DFT-PBEsol gives Na3Ba3Bi2P (space group P-6) a polycrystalline longitudinal sound velocity of 3.232 km/s, an aggregate shear-wave velocity VS of 1.925 km/s and a θD from elastic constants of 198.3 K.
HSE03 predicts that Mg4Zn3O7 (space group C2/m) has a computed band gap of 3.85 eV.
PET-MAD-S 1.6 (machine-learned potential) predicts that MgGeN2 (space group P3m1) has a Voigt–Reuss–Hill shear modulus of 83.70 GPa, a VRH-averaged elastic modulus E of 208.6 GPa, a C11 of 261.9 GPa, a C12 of 90.48 GPa, a C13 of 53.76 GPa and a C33 of 311.1 GPa.
DFT-r2SCAN gives a neutral native Hf interstitial in ThHf2O6 (space group P-31m) (27-site supercell) (remark: doubtful) a maximum site-projected spin moment of 0.352 μB.
DFT (LDA) predicts that ordered BiSbSe0.25S1.25Te1.5 (space group Pm) has a me* of 0.22 mₑ.
DFT-PBE predicts that Sc3Ta3Cd2 (space group P-4m2) has a near-Fermi-level density of states (DOS, window half-width ≈ 0.4 eV) of 0.915 states/eV per atom.
GLLB-SC predicts that a nanosheet of MoSeTe (space group P-3m1) (1-layer) has a harmonic mean of the directional hole effective masses of 0.816 mₑ.
DFT-PBEsol gives a Fe atom occupying a vanadium lattice site in rutile VO2 (1-in-8 doping, with +1.6% equibiaxial strain parallel to (001)) (remark: doubtful) a substitution energy of 3.01 eV.
PBE+D3 predicts that C substituting for N in Ca4In2N (space group I41/amd) (1 in 4) (remark: doubtful: it includes the strain energy of another functional's geometry) has a substitution energy of 3.44 eV.
DFT-PBE predicts that the neutral In vacancy in InGaZnO4 (space group R3m) (28-site supercell, all Δμ = 0 relative to the elemental phases) (remark: doubtful: it includes the strain energy of another functional's geometry) has a ΔEf of 8.20 eV.
PET-OMAD-S (machine-learned potential) predicts that orthorhombic NiGe has a volume per atom of 13.1 Å3/atom. Experiment gives NiGe (Pnma) a volume of 13.40 Å³/atom (diffraction).
DFT (LDA) predicts that the (010) surface of LuTaO4 (space group Pc) (slab thickness = 10.1 Å) has an IP of 7.62 eV.
DFT-r2SCAN gives a neutral Ga-on-P antisite defect (next to 2 Ga and 2 In) in In2GaP3 (space group Imm2) (30-site supercell, all Δμ = 0 relative to the elemental phases) a ΔEf of 2.50 eV.
DFT-PBE gives the (001) surface of CsI (space group Fm-3m) (15.6 Å film) an IP of 5.16 eV. Experimentally, CsI (Pm-3m) has an ionisation energy of 6.45 eV (photoelectric threshold).
rVV10+U predicts that a vanadium atom occupying a Ti lattice site in ordered Zr0.5Ti0.5S2 (space group P-3m1) (1 of 4 replaced) (remark: doubtful: the moment doesn't fit the electron count, so bands are partly filled on this k-mesh) has a net magnetic moment of the simulation cell (spin only) of 1.732 μB and a maximum site-projected spin moment of 1.768 μB.
optB88-vdW predicts that a nanosheet of 1T-Nb2CS2 (1-layer) has an E_vac − EF of 5.81 eV.